First-principles data

BeZnI₃Br [P1]; rVV10 (remark: doubtful); hole effective mass (harmonic mean over directions) 1.088 m₀
Li₃N [Pm3̄m]; LDA; mean atomic volume 14.0 Å3/atom; vs experiment: Li3N (P6/mmm): volume = 11.36 Å³/atom (diffraction)
AsTeBr [P6₃mc]; HSE06+D3(BJ); theoretical Eg 1.38 eV
AgAlS2 [P-4m2]; MACE-MPA-0+D3(BJ) (machine-learned potential) (remark: without LO-TO splitting); highest Γ-point phonon frequency 467 1/cm
chalcopyrite CuGaS₂; HSE06; theoretical direct gap Eg,dir 2.146 eV; vs experiment: band gap = 2.4 eV (chalcopyrite, direct)
γ-SrRh₂As₂; r2SCAN (remark: without LO-TO splitting); highest Γ-point phonon frequency 243 1/cm
double perovskite Ba2ScTaO6 [Fm-3m]; GW (G0W0 from HSE06); theoretical Eg 5.26 eV; vs experiment: band gap = 4.66 eV (powder, diffuse reflectance)
Ag₃PS₄ [Pmn2₁], +0.5% biaxial strain in the (100) plane; PBEsol (remark: without LO-TO splitting); highest Γ-point phonon frequency 518 1/cm